First-principles data

tetragonal ordered Hf₀.₇₅Zr₀.₂₅Cu (No. 123) | DFT (r2SCAN) | calculated VBM–CBM gap 0.00 eV
orthorhombic Hf₆Co₄Cu₅Au (No. 38), -1.6% axial strain in the [001] direction | AM05 | calculated VBM–CBM gap 0.00 eV
monoclinic Cd₂HgMg₂S₄Se (No. 5), C2 ordering, 50% unlike pairs | hybrid DFT (HSE06) | calculated VBM–CBM gap 0.71 eV
orthorhombic GeH₄ (No. 63) | DFT (r2SCAN) | calculated VBM–CBM gap 0.00 eV
hexagonal HfMnC (No. 189), -0.8% biaxial strain parallel to (0001) | DFT-PBEsol | calculated VBM–CBM gap 0.00 eV
trigonal CdHg₃Zn₄S₈ (No. 156) | hybrid DFT (HSE06) | calculated VBM–CBM gap 1.30 eV
rhombohedral Pb₂Hf₇O₁₆ (No. 148) | hybrid DFT (HSE06) | calculated VBM–CBM gap 4.52 eV
tetragonal Ca₂FeMoO₆ (No. 87), at the lattice parameters of Sr₂FeMoO₆ | hybrid DFT (HSE06) (remark: doubtful) | calculated VBM–CBM gap 0.00 eV
tetragonal YPd₅S (No. 123) | hybrid DFT (HSE06) | calculated VBM–CBM gap 0.00 eV
β-Sn (No. 141), [110], [001] shear strain component = +2.25% | DFT (LDA) | calculated VBM–CBM gap 0.00 eV [measured: unstrained Sn (I41/amd): band gap = 0 eV (a metal, no gap)]
tetragonal CuBiS₂ (No. 122) | hybrid DFT (HSE06) | calculated VBM–CBM gap 0.72 eV [measured: CuBiS2 (Pnma): band gap = 1.65 eV]
hexagonal CsHgNO₃Cl₂ (No. 194), +1% biaxial strain in (101̄0), no Poisson relaxation | HSE12s | calculated VBM–CBM gap 5.26 eV [measured: unstrained CsHgNO3Cl2 (P63/mmc): band gap = 3.1 eV]